## C14 HfFe2 in #194, at 5 GPa
PBE results
cell parameter a: 4.889 Å
c: 7.948 Å
density ρ: 11.72 g/cm^3
nearest-neighbor distance averaged over all atoms: 2.567 Å
shortest Fe–X distance (X in the first shell): 2.421 Å
longest Fe–neighbour distance in the first coordination sphere: 2.468 Å
measured: HfFe2 (MgZn2 type (C14), P63/mmc) at ambient pressure: a = 4.978, c = 8.137 Å

## Pb2SbBr in P3m1, on the lattice of Pb2SbI
PBE results
nearest-neighbor distance averaged over all atoms: 3.133 Å
mean Br-site bond distance (CN = 4): 3.342 Å

## ErAs in Fm-3m
TPSS results
remark: not the ground state
calculated band-gap energy: 0.0 eV

## O6 Pb1 Sn1 Sr1 Zr1 in #123
HSE06@PBE results
calculated minimum direct band gap: 4.022 eV

## As2 Sb2 Zn4 Zr1 in #123
PBEsol results
V/N: 22 Å³/atom

## Cd2 S3 Zn1 in #44, at 6 GPa
Stillinger-Weber (force field) results
V/N: 21 Å³/atom

## Ba1 Ca1 Hf1 O6 Zr1 in #6, under uniaxial strain of +2% in the [100] direction
r2SCAN results
energy relative to the unstrained structure: 2.918 meV/atom
uniaxial stress (+ tensile, − compressive): 3.520 GPa

## alpha-CsSnBr3
PBE+SOC results
modulus of rigidity (Hill average): 8.51 GPa
E_VRH: 22.26 GPa
elastic stiffness c11: 43.18 GPa
elastic stiffness c12: 7.42 GPa
elastic stiffness c44: 4.91 GPa

## HfGeSn3S5Se5 in P3m1
PET-OMat-S+D3(BJ) (machine-learned potential) results
elastic stiffness c44: 8.38 GPa

## Mo1 S2 Se6 W3 in #156, under uniaxial strain of -2.4% in the [11-20] direction
PBE+D3(BJ) results
cell parameter a: 3.235 Å
c: 25.28 Å
density ρ: 8.716 g/cm^3
nearest-neighbor distance averaged over all atoms: 2.479 Å
shortest Mo–X distance (X in the first shell): 2.507 Å
longest Mo–neighbour distance in the first coordination sphere: 2.526 Å

## rock-salt AgCl in Fm-3m, started as P21/m
PBEsol results
calculated band-gap energy: 0.7 eV
measured: band gap 3.2 eV (indirect)

## ordered Ge2.5Si0.5N4 in #82, -3% biaxial strain parallel to (001)
MACE-MPA-0+D3(BJ) (machine-learned potential) results
energy relative to the unstrained structure: 15.16 meV/atom
avg. in-plane stress (+ = tension): -6.939 GPa

## ordered Si0.5Ge0.5O2 in #65, -2.25% biaxial strain parallel to (001)
PBEsol results
longest O–neighbour distance in the first coordination sphere: 1.872 Å
out-of-plane strain normal to (001): 1.409 %

## Al3P2As in Imm2
PBEsol results
remark: without LO-TO splitting
maximum zone-center phonon frequency (no LO-TO splitting): 431 cm^-1

## kesterite-type Cu2ZnSnSe4, under +1.12% shear between [110] and [001]
PET-OMat-S (machine-learned potential) results
energy relative to the unstrained structure: 0.314 meV/atom
shearing stress (τ): 0.372 GPa

## ordered ZnS0.8Se0.2 in #8
WC results
formation enthalpy: -0.8 eV atom⁻¹

## delta-HAlO2 in #31
MACE-MPA-0 (machine-learned potential) results
lowest zone-center optical phonon frequency (negative if imaginary): 275.3 cm^-1

## anatase TiO2 in I41/amd
PBEsol results
density ρ: 3.884 g/cm^3
nearest-neighbor distance averaged over all atoms: 1.932 Å
cell parameter a: 3.779 Å
c: 9.563 Å
mean Ti-site bond distance (CN = 6): 1.950 Å
measured: density 3.899 g/cm³ (anatase, 299 K, X-ray cell volume), a = 3.777, c = 9.482 Å (powder X-ray diffraction)

## ordered ZnS0.5Se0.5 in #156, +1% biaxial strain parallel to (0001)
AM05 results
calculated band-gap energy: 1.7 eV

## Nb1 P1 in #187, -2.25% biaxial strain parallel to (10-10)
PET-OMAD-S (machine-learned potential) results
energy relative to the unstrained structure: 15.94 meV/atom
avg. in-plane stress (+ = tension): -7.235 GPa

## H1 Li1 in #225, under uniaxial strain of +0.8% in the [111] direction
PBEsol+D3(BJ) results
energy relative to the unstrained structure: 0.149 meV/atom
uniaxial stress (+ tensile, − compressive): 0.886 GPa

## L10 PdMn in P4/mmm
SevenNet-0 (machine-learned potential) results
remark: not the ground state
bulk modulus: 132 GPa

## In1 O3 Sc1 in #155
RPBE results
formation enthalpy: -2.4 eV atom⁻¹

## AgCo2Ni in P4mm, on the lattice of FeCo2Ni
PBE results
DOS within ~0.2 eV of E_F: 0.915 states/eV per atom
Fermi-surface average of v_F: 3.187 10⁵ m/s
spin polarisation in the vicinity of the Fermi level: -65.78 %
highest spin moment of any atom: 1.591 μ_B
intraband plasma frequency ω_p (isotropic average): 6.256 eV
basal-plane Drude plasma energy ħω_p: 6.587 eV

## Ir1 Pt1 Si1 in #6
MACE-MPA-0 (machine-learned potential) results
remark: without LO-TO splitting
maximum zone-center phonon frequency (no LO-TO splitting): 410 cm^-1

## Hf1 S1 Se1 in #156, under +4.5% shear between [1-100] and [11-20]
LDA results
lowest zone-center optical phonon frequency (negative if imaginary): 104.2 cm^-1

## calcite-type VBO3, -0.5% biaxial strain parallel to (0001)
MACE-MPA-0 (machine-learned potential) results
V/N: 9 Å³/atom
measured: unstrained VBO3 (R-3c): volume 8.64 Å³/atom (diffraction)

## hcp Cd in #194, at 2 GPa
LDA results
V/N: 20 Å³/atom
measured: Cd (P63/mmc) at ambient pressure: volume 21.59 Å³/atom (diffraction)

## B4 Ga1 N3 P2 in #160, +3% biaxial strain in (0001), no Poisson relaxation
PBEsol results
energy relative to the unstrained structure: 24.09 meV/atom
avg. in-plane stress (+ = tension): 13.22 GPa

## Ba1 Co2 La1 O6 in #123, AFM, alternating (001) planes
PBEsol results
cell parameter a: 3.788 Å
c: 7.860 Å
density ρ: 7.216 g/cm^3
nearest-neighbor distance averaged over all atoms: 2.063 Å
measured: Ba1 Co2 La1 O6 (P4/mmm): a = 3.9, c = 7.716 Å (X-ray powder diffraction)

## HfO2 in P42/nmc, -1.6% biaxial strain in the (001) plane
PBEsol results
energy relative to the unstrained structure: 11.39 meV/atom
avg. in-plane stress (+ = tension): -10.40 GPa

## F4 Zr1 in #13
LDA results
remark: doubtful
directionally averaged hole effective mass (harmonic mean): 4.486 mₑ